First-principles data

compound; space group; experimental value; method; calculated minimum direct energy gap [eV]
BaCu₂GeS₄; P3₁21; band gap 2.49 eV (UV-vis diffuse reflectance); TASK; 1.965